DFT results

According to a hydrogen-like model (on r²SCAN's band mass), the Ti_i defect in Ti6Ga2O [No. 225] (remark: a hydrogen-like estimate) has a defect's donor level, below the conduction-band bottom of 0.00 eV and a defect's deepest level, from the nearer band edge of 0.00 eV. According to r2SCAN meta-GGA, Ca2PbGe2 [No. 127] has a net magnetic moment of 0.00 μB per atom. According to r2SCAN meta-GGA, ZnGaAlSe4 [No. 82] has a net magnetic moment of 0.00 μB per atom. According to r²SCAN+rVV10, the (001) surface of Ge5Se7 [No. 12] has a surface energy of 0.22 J/m². According to r2SCAN meta-GGA, KCu2VS4 [No. 40] has an electronic permittivity by r2SCAN of 5.59. At the r2SCAN meta-GGA level, orthorhombic perovskite ScVO3 shows a shear modulus of 76 GPa and a Young's modulus of 203 GPa. According to r2SCAN meta-GGA, Ba4Hf3O10 [I4/mmm] has a density of 7.86 g/cm³, an energy above competing phases of 0 meV/atom and a cohesive energy of 6.83 eV/atom. At the r2SCAN meta-GGA level, LuRuB2 [Pnma] shows a volume of 11.9 Å³ per atom. As measured, it has a volume of 11.93 Å³/atom (diffraction). According to r2SCAN meta-GGA, CaCuIn4 [No. 63] has a volume of 23.1 Å³ per atom. At the r²SCAN+rVV10 level, Tl2Se2S [No. 14] shows a density of 6.88 g/cm³, an energy above competing phases of 96 meV/atom and a cohesive energy of 2.84 eV/atom. According to r2SCAN meta-GGA, beta-InGaO3 has a computed least direct gap of 2.38 eV. As measured, InGaO3 (C2/m) has a band gap of 3.3 eV (β-Ga2O3 type, approximate). At the DFT (PBEsol) level, CoGaGe2 [Cmcm] shows a volume of 14.7 Å³ per atom. At the r2SCAN meta-GGA level, NbFeAl [No. 38] (element: Fe) shows a range of the isomer shifts of ⁵⁷Fe's sites of 0.15 mm/s and a quadrupole splitting of ⁵⁷Fe of 0.64 mm/s. At the r²SCAN+U+rVV10 level, MgAu2O4 [I41/amd] shows a shear modulus of 28 GPa and a Young's modulus of 75 GPa. According to HSE06 hybrid DFT, Na4MnO4 [No. 2] has a computed band gap of 2.39 eV. According to r²SCAN+D4, Y4N3 [R-3m] has a formation energy of -1.72 eV per atom. At the r2SCAN meta-GGA level, the (131) surface of Hf3Pd3Al2 [No. 63] shows a surface energy of 1.66 J/m². According to an estimate of Ce³⁺'s light (r²SCAN+U ΔSCF and a learned potential's force constants, scaled to measurement), Cs2CaH4 [No. 139] has an estimated energy of Ce³⁺'s 5d-4f emission of 2.01 eV. At the r2SCAN meta-GGA level, zinc-blende ZnTe (remark: no self-trapped carrier was found) shows a hole self-trapping energy of 0.00 eV. At the r2SCAN meta-GGA level, BaPt2Ga2 [P21/c] shows a formation energy of -0.92 eV per atom. At the r2SCAN meta-GGA level, Al8Sb7N [F-43m] shows a formation energy of -0.19 eV per atom. At the r²SCAN+U level, FeSiO3 [C2/c] shows a bulk modulus of 83 GPa. As measured, it has a bulk modulus of 113 GPa (clinoferrosilite, C2/c, single crystal, isothermal, third-order Birch-Murnaghan fit, high-pressure phase extrapolated to zero pressure, high-pressure single-crystal XRD). At the r²SCAN+rVV10 level, Na2MgSiO4 [Pc] shows a formation energy of -2.71 eV per atom. At the DFT (PBEsol) level, Sr7Bi16HgO48 [P-31m] shows a shear modulus of 32 GPa and a Young's modulus of 86 GPa.